At the MACE-MPA-0 (machine-learned potential) level, VMnGa (space group I4mm, No. 107) shows a lowest ω_opt(Γ) (< 0 if imaginary) of 132.9 cm⁻¹.
At the SevenNet-l3i5+D3(BJ) (machine-learned potential) level, stannite Cu2CdSiTe4 (space group I-42m, No. 121) (+3% biaxial strain in the (110) plane) (remark: without LO-TO splitting) shows a highest phonon wavenumber at q = 0 (without LO–TO splitting) of 339 cm⁻¹.
According to HSE06, Ni2SnSb (space group R-3m) (on the lattice of Au2SnSb) (remark: without LO-TO splitting) has a highest phonon wavenumber at q = 0 (without LO–TO splitting) of 267 cm⁻¹.
According to r2SCAN, Sc3GaAlN5 (space group I4mm) has a lowest ω_opt(Γ) (< 0 if imaginary) of 55.33 cm⁻¹.
According to PBEsol, La6P2Se3S (space group C2, No. 5) has a density of states within about 0.4 eV of the Fermi energy of 0.466 states/eV per atom, a maximum zone-centre vibrational frequency of the computational cell of 267.6 cm⁻¹ and a ΔH_mix relative to La3PSe2 (Immm) and La3PS2 (Immm) of 2.749 meV per atom.
According to r2SCAN, RbAlSi (space group P63/mmc, No. 194) has a lowest ω_opt(Γ) (< 0 if imaginary) of 52.36 cm⁻¹.
According to MACE-MPA-0 (machine-learned potential), NaCu3O2 (space group P-3m1) has a single-crystal elastic constant C11 of 37.25 GPa, a single-crystal elastic constant C12 of 31.93 GPa, a single-crystal elastic constant C13 of 14.00 GPa, a single-crystal elastic constant C33 of 40.08 GPa and a single-crystal elastic constant C44 of 5.01 GPa.
At the MACE-MPA-0 (machine-learned potential) level, MgLa2HfO6 (space group C2/m, No. 12) shows a V/N of 13.4 Å³ per atom.
At the r2SCAN level, CsVOBr3Cl (space group P1, No. 1) shows a ρ of 3.604 g/cm3, a nearest-neighbor distance averaged over all atoms of 2.326 angstrom, a lattice constant a of 5.260 angstrom, a cell length b of 6.554 angstrom, a lattice parameter c of 7.385 angstrom and an average Cl nearest-neighbor distance of 2.248 angstrom.
When Ca (Fm-3m) is measured, the volume is 43.34 Å³/atom (diffraction). According to OFR2, fcc calcium (space group Fm-3m, No. 225) has a V/N of 41.3 Å³ per atom.
At the PBEsol level, InGa3AlP5 (space group Imm2, No. 44) shows an electron effective mass of 0.27 m0.
At the SevenNet-l3i5 (machine-learned potential) level, RhPt3 (space group P4/mmm, No. 123) shows a heat of formation of -0.01 eV/atom.